Calculated properties

TiNb3N4 [Pm-3m], (100) surface; r²SCAN; surface energy γ: 1.24 J m⁻²
Nb3NiSi3 [C2/m]; r²SCAN; mean atomic volume: 14.5 Å^3/atom
calcite-type VBO3 [R-3c, no. 167], temperature: 300; Boltzmann equation in the hybrid HSE06; HSE06-BTE average phonon linewidth normalized by frequency at 300 K: 0.57 %; relative coherence contribution to the lattice thermal conductivity at 300 K (BTE, HSE06): 0.83 %
LaCO [C2/m, no. 12]; G0W0 with the Bethe-Salpeter equation (from r2SCAN); calculated optical bandgap at the G0W0/BSE level: 4.59 eV; lowest zero-momentum exciton energy EX (G0W0/BSE): 4.59 eV; calculated exciton binding energy Eb accounted for in the optical band gap: 0.53 eV
LiNbO3-type FeInO3 [R3c, no. 161]; r²SCAN; formation energy per atom: -1.72 eV per atom
Y3As2Se [Immm, no. 71]; r²SCAN; r2SCAN λ⟨ω²⟩ with spin-orbit correction where applied: 86 meV²; Allen–Dynes logarithmic average frequency: 18.6 meV
sulvanite-type Cu3VTe4; strained cells' levels (r2SCAN, without spin-orbit coupling); deformation potential constant for holes: 1.1 eV
LiGaGe [P63mc, no. 186], ion: Li, by: vacancy, directions: 1; r2SCAN (on a learned potential's structures, which DFT didn't relax again where its forces were small, with any size correction from that potential's own relaxations); V_Li hopping barrier E_mig for the easiest percolating pathway: 0.49 eV
CsNbS5 [P21/c, no. 14]; r2SCANh (remark: without LO-TO splitting); highest Γ-point phonon frequency: 540 1/cm
LiCaAs [Pnma, no. 62]; HSE; calculated smallest valence-to-conduction band separation at the same k-point: 1.84 eV
KScS2 [P63/mmc]; r2SCAN+rVV10; volumetric mass density: 2.71 g/cm³; energy relative to competing phases: -100 meV atom⁻¹; cohesive energy: 4.87 eV per atom
ZrOSe [P213, no. 198]; r²SCAN; highest principal lattice thermal conductivity (LTC) at 300 K from an r2SCAN phonon BTE calculation: 8.09 W/m·K; r2SCAN gain in phonon thermal conductivity at 300 K with all elements monoisotopic: 3.49 %
HfTa3C4 [Cmmm, no. 65]; GGA-PBEsol; net magnetic moment μ: 0.00 Bohr magnetons per atom
Ba2ZnOsO6 [Fm-3m]; r²SCAN; mean atomic volume: 13.2 Å^3/atom
triclinic Ag2Mo2O7, element: O, site: O2; BSE on r2SCAN; Bethe-Salpeter exciton binding energy Eb of the first O 1s absorption peak: 1.7 eV; O K-edge linear dichroism: 5.97 Mb
3R-AgAlO2; an optimally tuned hybrid with spin-orbit coupling; calculated electronic band gap: 3.49 eV [lab value: band gap = 3.2 eV (3-layer polytype, powder, diffuse reflectance)]
Ca3Cu8Sn4 [P63mc, no. 186]; r²SCAN; net magnetic moment μ: 0.00 Bohr magnetons per atom
Ba2ZnTeO6 [Fm-3m, no. 225], temperature: 300, mass of: O, mass: 4.0; Boltzmann equation in r2SCAN, with O's mass set to 4; average lattice thermal conductivity at 300 K (BTE, r2SCAN) with the atomic mass of one element changed: 5.52 W/m·K; lattice thermal conductivity along the most conductive direction at 300 K (BTE, r2SCAN, atomic mass of one element changed): 5.52 W/m·K; smallest principal component of the lattice thermal conductivity tensor at 300 K from the Boltzmann transport equation with r²SCAN and a modified mass for one element: 5.52 W/m·K; lattice thermal conductivity anisotropy κ_max/κ_min at 300 K with one element's mass changed (BTE, r2SCAN): 1.00; mean phonon thermal conductivity of the isotopically pure crystal at 300 K from the Boltzmann transport equation in r2SCAN, with the mass of one element altered: 5.58 W/m·K; mean phonon Γ/ω at 300 K (r2SCAN BTE, atomic mass of one species altered): 1.96 %
Ca2NiTeO6 [P21/c]; r2SCAN+U; volumetric mass density: 5.18 g/cm³; energy relative to competing phases: -15 meV atom⁻¹
Nb2Co3Ga(10-12) surface [P63/mmc, no. 194]; r²SCAN; surface energy γ: 2.54 J m⁻²
TiNb3C4 [Cmmm, no. 65]; r²SCAN; r2SCAN logarithmically averaged phonon energy ħω_log: 30.5 meV; defect-free London length λL with the r2SCAN functional: 41 nm; ξ0 (clean limit, r2SCAN): 49 nm; r2SCAN superconducting gap anisotropy on the Fermi surface: 33 %; r2SCAN-calculated λ × mean-squared phonon energy: 1387 meV²
NiGe(BO3)2 [R-3, no. 148]; Boltzmann equation in r2SCAN+U; wave-like tunneling fraction of the lattice thermal conductivity at 300 K from the Boltzmann transport equation with r2SCAN+U: 1.00 %; average phonon linewidth-to-frequency ratio at 300 K from the Boltzmann transport equation with r2SCAN+U: 0.80 %
ordered ZnTe0.125Se0.875(110) surface [F-43m, no. 216]; r²SCAN; surface energy γ: 0.39 J m⁻²
Sc4HfN4 [R-3m, no. 166]; r²SCAN; volumetric mass density: 5.91 g/cm³; energy relative to competing phases: 47 meV atom⁻¹; cohesive energy: 6.53 eV per atom; total density of states (TDOS) at EF: 0.36 per eV per atom